First-principles data

Crystal & Space group & observed & Method & Remark & Result \\
\hline
Bi$_{2}$O(SeO$_{3}$)(SeO$_{4}$) & P$\bar{1}$, #2 & - & HSE06+D3 & - & calculated lowest direct bandgap 4.37 eV; calculated energy gap including spin-orbit interaction 3.65 eV; mass per unit volume 6.76 g/cm³; decomposition energy (negative if stable) 34 meV atom⁻¹ \\
NaCa$_{3}$GaSb$_{2}$Te$_{2}$ & P2$_{1}$/c, #14 & - & r2SCAN meta-GGA & - & calculated lowest direct bandgap 1.15 eV; calculated energy gap including spin-orbit interaction 0.89 eV \\
tsumgallite (GaO(OH)) & - & GaO(OH) (α, Pnma): optical gap = 5.27 eV (direct allowed transition, sol-gel dip-coated film on quartz, UV-VIS absorption); GaO(OH) (α, orthorhombic, Pnma): optical gap = 5.27 eV (direct allowed, sol-gel film on quartz annealed at 300 C, UV-VIS absorption) & HSE06 hybrid DFT & - & calculated lowest direct bandgap 5.56 eV; calculated energy gap including spin-orbit interaction 5.56 eV \\
SrY$_{2}$Te$_{4}$ & P2/m, #10 & - & HSE06 hybrid DFT & - & calculated lowest direct bandgap 1.33 eV; calculated energy gap including spin-orbit interaction 1.04 eV \\
MgInAlSnSb$_{4}$ & P222, #16 & - & HSE06 hybrid DFT & - & calculated lowest direct bandgap 0.44 eV \\
Li$_{2}$TlMgSbSe$_{4}$ & R3m, #160 & - & HSE06 hybrid DFT & - & calculated lowest direct bandgap 1.02 eV \\
ZnBeSe$_{2}$ & Pmn2$_{1}$, #31 & - & HSEsol & - & calculated lowest direct bandgap 3.10 eV; calculated energy gap including spin-orbit interaction 3.02 eV; mass per unit volume 4.97 g/cm³; decomposition energy (negative if stable) 31 meV atom⁻¹ \\
orpiment (As$_{2}$S$_{3}$) & P2$_{1}$/c, #14 & band gap = 2.7 eV (monoclinic alpha (orpiment), optical absorption); As2S3 (phase not stated): smallest direct gap = 2.9 eV (single crystal, 10 K, strong direct-transition edge, optical absorption) & HSE06 hybrid DFT & - & calculated lowest direct bandgap 2.94 eV; calculated energy gap including spin-orbit interaction 2.71 eV \\
BiInF$_{8}$ & C2/m, #12 & - & HSE06+D3 & - & calculated lowest direct bandgap 5.07 eV; calculated energy gap including spin-orbit interaction 5.09 eV; mass per unit volume 4.39 g/cm³; decomposition energy (negative if stable) 14 meV atom⁻¹ \\
ScGa$_{3}$O$_{6}$ & P$\bar{1}$, #2 & - & HSE06 hybrid DFT & - & calculated lowest direct bandgap 4.51 eV; calculated energy gap including spin-orbit interaction 4.51 eV; mass per unit volume 5.21 g/cm³; decomposition energy (negative if stable) 20 meV atom⁻¹ \\
KBa$_{2}$Y(CN$_{2}$)$_{4}$ & P422, #89 & - & HSE06 hybrid DFT & - & calculated lowest direct bandgap 3.31 eV; calculated energy gap including spin-orbit interaction 3.10 eV \\
YBi(BO3)2 & R-3 & - & HSE06 hybrid DFT & - & calculated lowest direct bandgap 5.27 eV; calculated energy gap including spin-orbit interaction 4.32 eV \\
ZnBe$_{4}$O$_{5}$ & I$\bar{4}$, #82 & - & HSE06 hybrid DFT & - & calculated lowest direct bandgap 6.89 eV \\
In$_{2}$GeTe$_{6}$ & C2/c, #15 & - & r2SCANh & - & calculated lowest direct bandgap 1.56 eV; mass per unit volume 4.80 g/cm³; decomposition energy (negative if stable) 89 meV atom⁻¹ \\
β-CuI & P$\bar{3}$m1, #164 & CuI (F-43m): band gap = 2.9 eV (298 K, direct); CuI (marshite, sphalerite type, F-43m): density = 5.71 g/cm³ (299 K, X-ray diffraction); CuI (γ, F-43m): band gap = 3.1 eV (direct) & HSE06+D3 & - & calculated lowest direct bandgap 2.96 eV; calculated energy gap including spin-orbit interaction 2.66 eV; mass per unit volume 6.25 g/cm³; decomposition energy (negative if stable) 7 meV atom⁻¹ \\
BeSiP2 & I-42d & - & HSE06 hybrid DFT & - & calculated lowest direct bandgap 1.87 eV \\
InSn$_{2}$Te$_{2}$I & Cmcm, #63 & - & HSE06 hybrid DFT & - & calculated lowest direct bandgap 0.31 eV \\
Ba$_{6}$ZnSnON & P2, #3 & - & r2SCAN meta-GGA & - & calculated lowest direct bandgap 0.19 eV \\
Ta$_{4}$Mo$_{2}$Re$_{2}$O$_{23}$ & R32, #155 & - & HSE06 hybrid DFT & - & calculated lowest direct bandgap 2.42 eV \\
Rb$_{6}$Cu$_{3}$MnTa$_{2}$Se$_{4}$S$_{8}$ & Fddd, #70 & - & HSE06 hybrid DFT & - & calculated lowest direct bandgap 0.75 eV; calculated energy gap including spin-orbit interaction 0.75 eV \\
SmTaON2 & Pmn21 & - & HSE06 hybrid DFT & 4f levels left out & calculated lowest direct bandgap 2.51 eV \\
CaTe & P6$_{3}$/mmc, #194 & CaTe (Fm-3m): optical gap = 4.1 eV & HSE06 hybrid DFT & - & calculated lowest direct bandgap 3.36 eV; calculated energy gap including spin-orbit interaction 2.06 eV \\
Sc$_{2}$W$_{3}$O$_{12}$ & P2$_{1}$3, #198 & - & HSE06 hybrid DFT & - & calculated lowest direct bandgap 5.92 eV \\
Ni(HNO$_{3}$)(NO$_{3}$)$_{2}$ & Pc, #7 & - & r2SCAN+U+rVV10 & - & calculated lowest direct bandgap 3.59 eV \\